We ran DFT-PBE on VTi3O8 (space group P-4m2) (-1.5% uniaxial deformation along [001]) and found that its largest single-site spin moment (m_max) is 0.945 μB, its E(ε) − E(0) is 0.966 meV/atom and its uniaxial stress (tension positive) is -1.607 GPa.
When MnMgSe2 (space group P-4m2) is calculated with PBE0, the largest single-site spin moment (m_max) is 4.451 μB.
We ran DFT-HSE06 on NbFeBa2O6 (space group P4/mmm) and found that its largest single-site spin moment (m_max) is 4.235 μB.
When Ga2Ag2Ce (space group I4/mmm) is calculated with DFT-PBE, the largest single-site spin moment (m_max) is 1.066 μB.
We ran DFT-r2SCAN on Cr2RbCs3O5 (space group Cm) and found that its largest single-site spin moment (m_max) is 2.760 μB.
Experimentally, CoLiF4 (P21/c) has an ordered moment of 3.62 μB (for Co, 2 K, neutron powder diffraction). When CoLiF4 (space group I41/amd) is calculated with PBE+U, the largest single-site spin moment (m_max) is 3.207 μB.
We ran DFT-PBE on Ga3GdO6 (space group R3) and found that its largest single-site spin moment (m_max) is 6.763 μB.
We ran DFT-r2SCAN on W2MnCsO8 (space group P-1) and found that its largest single-site spin moment (m_max) is 3.710 μB.